Simulation summary

PBEsol predicts that CuZnHgBSe4 [C2, monoclinic] has a calculated band gap of 0.27 eV. AM05 predicts that a film, in (110) orientation, of MnAu2Zn (about 9 Å thick) has a calculated band gap of 0.00 eV. HSE06 predicts that the (110) surface of Pd3NiCu2 [P4/mmm, tetragonal] (4.1 Å film) has a calculated band gap of 0.00 eV. HSE06 predicts that Ti2TaZn6 [P6/mmm] has a calculated band gap of 0.00 eV. r2SCAN+rVV10 gives the (010) surface of Cu2GeS3 [Cmc21, orthorhombic] (9.6 Å film) a calculated band gap of 0.82 eV. In experiments on bulk Cu2GeS3 (Cc), the band gap is 1.65 eV (powder, 295 K, quantum-efficiency edge). HSE06 predicts that CsCu2Cl2I [P21/m, monoclinic] has a calculated band gap of 3.48 eV. HSE06 gives Ca2WO3F4 [Cc, monoclinic] a calculated band gap of 4.90 eV. DD-RSH-CAM gives CsMg4As3 [P4/mmm, tetragonal] a calculated band gap of 2.06 eV. HSE12s predicts that Zr5CdPb3 [P63/mcm, hexagonal] has a calculated band gap of 0.00 eV. HISS gives SrPt2ZnGe [I-4m2, tetragonal] a calculated band gap of 0.00 eV. rev-vdW-DF2 predicts that an ultrathin sheet of antimonselite (Sb2Se3) (2 layers) has a calculated band gap of 0.71 eV. Experiment gives bulk Sb2Se3 (Pnma) a band gap of 1.2 eV (300 K). r²SCAN predicts that the (10-10) surface of In5Bi [R32] (9.9 Å film) has a calculated band gap of 0.00 eV. HSE06 predicts that an ultrathin sheet of SnZnSSe [P3m1, trigonal] (2 layers) has a calculated band gap of 1.59 eV. HSE06 predicts that the (100) surface of GdCuS2 [P21/c] (12.5 Å film) has a calculated band gap of 1.85 eV. PBEsol predicts that the (100) surface of Hf2MoPtSi2 [Pmn21, orthorhombic] (11.1 Å film) has a calculated band gap of 0.00 eV. HSE06+D3(BJ) predicts that In2Sb2Te5S [Cm] has a calculated band gap of 0.00 eV. HISS+SOC gives Lu2GeTe [I-42d, tetragonal] a calculated band gap of 1.12 eV. LDA gives Ti3Sb [Pm-3m, cubic] a calculated band gap of 0.00 eV. When Ti3Sb (Pm-3n) is measured, the band gap is 0 eV (a metal, no gap). PBEsol gives GaAlBi2 [I-42d, tetragonal] a calculated band gap of 0.00 eV. HSE06 predicts that FrLiAg2S2 [C2/m] has a calculated band gap of 3.22 eV. r2SCAN+rVV10 gives the (11-20) surface of CdZn2Se2Te [P3m1] (8.4 Å film) a calculated band gap of 2.05 eV. r²SCAN gives MgSc5Ir4 [P4/mmm, tetragonal] a calculated band gap of 0.00 eV. PBEsol predicts that the (11-20) surface of ZnTe [P6422, hexagonal] (5.0 Å film) has a calculated band gap of 1.02 eV. When bulk ZnTe (F-43m) is measured, the band gap is 2.2 eV (approximate). HSE06 predicts that BaCa4Te3Se2 [Cm, monoclinic] has a calculated band gap of 2.35 eV. HSE06 predicts that the (100) surface of Ir3Zn [I4/mmm, tetragonal] (5.7 Å film) has a calculated band gap of 0.00 eV. r²SCAN predicts that a film, in (110) orientation, of AuAg8 (about 12 Å thick ({100} on the underlying cubic axes)) has a calculated band gap of 0.00 eV. HSE06 gives CoAsS [P213, cubic] a calculated band gap of 1.75 eV. As measured, CoAsS (cobaltite, Pca21) has a band gap of 0.6 eV (298 K). LDA predicts that CrPdAs [Pnma, orthorhombic] has a calculated band gap of 0.00 eV. vdW-DF2 predicts that the (100) surface of Nb8Ir [I4/mmm, tetragonal] (14.5 Å film) has a calculated band gap of 0.00 eV. r²SCAN gives a film, in (001) orientation, of TiTaSn (about 7 Å thick) a calculated band gap of 0.00 eV. OFR2 gives the (10-10) surface of Co2Ga2Ge [P-3m1, trigonal] (13.7 Å film) a calculated band gap of 0.00 eV. HSE06 gives K2PtTe2 [Immm, orthorhombic] a calculated band gap of 1.54 eV.